At the DFT-HSE06 level, Ca2AgO2Cl (space group R-3m) shows a theoretical electronic band gap of 4.14 eV.
At the DD-r2SCANH with spin-orbit coupling level, CsRbPt (space group P63/mmc) shows a theoretical electronic band gap of 2.40 eV.
According to DD-RSH-CAM with spin-orbit coupling, Zn3Ga2N4 (space group P63/mmc) has a theoretical electronic band gap of 1.24 eV.
At the r2SCAN+rVV10 level, CsTi3Bi4Se (space group P6/mmm) shows a theoretical electronic band gap of 0.00 eV.
At the DFT-HSE06 level, TaAsO4 (space group P21/c) shows a theoretical electronic band gap of 3.87 eV.
According to DFT-HSE06, ScVCo2Bi2 (space group I-42d) has a theoretical electronic band gap of 1.24 eV.
At the DFT-HSE06 level, Ba4Sr12LaAsS16 (space group P-1) shows a theoretical electronic band gap of 2.14 eV.
According to DFT-r2SCAN, TiPd5In4 (space group Cmmm) has a theoretical electronic band gap of 0.00 eV.
At the DFT-HSE06 level, Lu3NbO7 (space group C2221) shows a theoretical electronic band gap of 4.27 eV. When Lu3NbO7 (alloy, Fm-3m) is measured, the band gap is 3.8 eV (absorption edge in optical transmission).
At the DFT-HSE06 level, GaV3O9 (space group P63/m) shows a theoretical electronic band gap of 4.34 eV.
According to DFT-HSE06, Cs2YBiS4 (space group P2/c) has a theoretical electronic band gap of 3.01 eV.
At the DFT-HSE06 level, MgNiO3 (space group C2/m) shows a theoretical electronic band gap of 2.82 eV.
At the HSE06+D3 level, YSiTe3 (space group P-31m) shows a theoretical electronic band gap of 1.12 eV.
At the DFT-HSE06 level, Th3HfO8 (space group P21/c) shows a theoretical electronic band gap of 6.10 eV.
According to DFT-HSE06, chalcostibite copper antimony disulphide (space group Pnma) has a theoretical electronic band gap of 1.64 eV. Experimentally, it has a band gap of 1.4 eV (powder, diffuse reflectance).
According to DFT-HSE06, ordered BaSr1.5Ca0.5MgSi2O8 (space group P3m1) has a theoretical electronic band gap of 6.72 eV.
At the DFT-HSE06 level, ordered Ba0.75Sr0.25F2 (space group I4/mmm) shows a theoretical electronic band gap of 8.67 eV.
According to DFT-HSE06, TlGa(SO4)2F2 (space group P21/c) has a theoretical electronic band gap of 4.27 eV.
According to DFT-HSE06, Cs2TiSi2Te6 (space group C2/m) has a theoretical electronic band gap of 0.70 eV.
According to DFT-r2SCAN, Zr2Ti2N3 (space group C2/m) has a theoretical electronic band gap of 0.00 eV.
According to r2SCAN+D4, Ge3I4Br2 (space group P-3m1) has a theoretical electronic band gap of 2.16 eV.
At the G0W0 with spin-orbit coupling level, germanium(II) selenide (space group Pmn21) shows a theoretical electronic band gap of 1.02 eV. Experiment gives GeSe (orthorhombic, Pnma) a band gap of 1.16 eV.
According to DD-r2SCANH with spin-orbit coupling, TaAsO5 (space group Ama2) has a theoretical electronic band gap of 6.38 eV.
According to DFT-HSE06, Ca9Sb2(BO3)3As (space group P63/mcm) has a theoretical electronic band gap of 3.03 eV.
At the DFT-r2SCAN level, Hf9C6As4 (space group P-3m1) shows a theoretical electronic band gap of 0.00 eV.
At the DFT-HSE06 level, (H3O)Cd(HCl)BrClF (space group C2/m) shows a theoretical electronic band gap of 4.06 eV.
At the DFT-HSE06 level, In2SiO5 (space group Pnnm) shows a theoretical electronic band gap of 3.88 eV.
At the DFT-HSE06 level, weberite-type calcium pyroantimonate shows a theoretical electronic band gap of 3.78 eV. In the lab, it shows a band gap of 4.02 eV.
At the DFT-HSE06 level, Rb2PbW3O12 (space group R32) shows a theoretical electronic band gap of 3.94 eV.
According to G0W0 with spin-orbit coupling, Ca2Bi2O7 (space group C2/c) has a theoretical electronic band gap of 2.08 eV.
At the DFT-r2SCAN level, Sr2Al2Ge2Te (space group R-3m) shows a theoretical electronic band gap of 0.00 eV.
At the DFT-HSE06 level, NaGa5O8 (space group P4332) shows a theoretical electronic band gap of 4.38 eV.